Simulation summary

With HSE06 hybrid DFT, we obtain for Cu$_2$KNaSe$_2$ (space group P$\bar{3}$m1) (-2% (0001) biaxial strain) a mean atomic volume of 21.8 Å³ per atom.
With MACE-MPA-0 (machine-learned potential), we obtain for Cl$_6$K$_2$RbSc (space group R$\bar{3}$) (under uniaxial strain of +1.5% in the [11$\bar{2}$0] direction) a mean atomic volume of 33.4 Å³ per atom.
With PET-OMat-S (machine-learned potential), we obtain for As$_2$Ga$_5$InP$_4$ (space group P1) a mean atomic volume of 22.7 Å³ per atom.
With r2SCAN meta-GGA, we obtain for ZnCo3N (space group Pm-3m) a mean atomic volume of 10.3 Å³ per atom.
Calculations on Be$_4$Se$_2$Te$_3$Zn (space group I$\bar{4}$m2) with r²SCAN+rVV10+SOC yield a mean atomic volume of 21.3 Å³ per atom.
Calculations on B$_7$N$_6$P (space group R3m) with DFT (PBEsol) yield a mean atomic volume of 6.5 Å³ per atom.
Calculations on Fe$_3$PbSn$_2$ (space group P6/mmm) with r2SCAN meta-GGA (remark: not the ground state; doubtful) yield a mean atomic volume of 18.9 Å³ per atom.
Calculations on AtCl$_2$Li$_3$ (space group Imm2) with OFR2 yield a mean atomic volume of 24.1 Å³ per atom.
With DFT-LDA, we obtain for Al$_3$CuNiPt (space group P4mm) a mean atomic volume of 12.6 Å³ per atom.
In the lab, unstrained Cu2ZnSnS4 (I-4) shows a volume of 20.02 Å³/atom (293 K, diffraction). With BEEF-vdW, we obtain for Cu2ZnSnS4 (space group I-4) (+2.4% biaxial strain in the (001) plane) a mean atomic volume of 21.3 Å³ per atom.
With r²SCAN-L, we obtain for WPt3Zn2 (space group P4/mmm) a mean atomic volume of 14.9 Å³ per atom.
Calculations on GaPd$_2$SrZn (space group I$\bar{4}$m2) with HSE06 hybrid DFT yield a mean atomic volume of 20.5 Å³ per atom.
With optPBE-vdW, we obtain for Al$_4$Ga$_4$Se$_7$Te (space group P3m1) a mean atomic volume of 26.8 Å³ per atom.
With HSE06 hybrid DFT, we obtain for MgZn$_8$ (space group I4/mmm) a mean atomic volume of 15.8 Å³ per atom.
Calculations on CsI$_2$ (space group C2/m) (+2% (100) biaxial strain) with PET-OMAD-S (machine-learned potential) yield a mean atomic volume of 52.8 Å³ per atom.
With PET-OMAD-S (machine-learned potential), we obtain for Au3SbSe4 (space group I-42m) a mean atomic volume of 26.3 Å³ per atom.
With r²SCAN+rVV10, we obtain for GeNiPd (space group P4/nmm) (under uniaxial strain of +1% in the [001] direction) a mean atomic volume of 13.4 Å³ per atom.
With PET-OMAD-S (machine-learned potential), we obtain for CaMgTe$_2$ (space group R$\bar{3}$m) a mean atomic volume of 28.3 Å³ per atom.
Calculations on Si$_2$Sn (space group P3m1) with SevenNet-0 (machine-learned potential) yield a mean atomic volume of 24.8 Å³ per atom.
Calculations on zinc-blende BeSe (space group F-43m) with DFT (PBEsol) yield a mean atomic volume of 16.9 Å³ per atom.
With AM05, we obtain for SSe$_2$TeZn$_4$ (space group R3m) a mean atomic volume of 23.1 Å³ per atom.
Calculations on BCTa$_2$ (space group P$\bar{6}$m2) with DFT (PBEsol) yield a mean atomic volume of 13.5 Å³ per atom.
With DFT (PBEsol), we obtain for Ge$_2$Mo$_3$Zr (space group I4mm) a mean atomic volume of 16.5 Å³ per atom.
Calculations on C$_3$GeSi$_4$ (space group I$\bar{4}$2m) (under uniaxial strain of -0.8% in the [001] direction) with DFT-LDA yield a mean atomic volume of 12.3 Å³ per atom.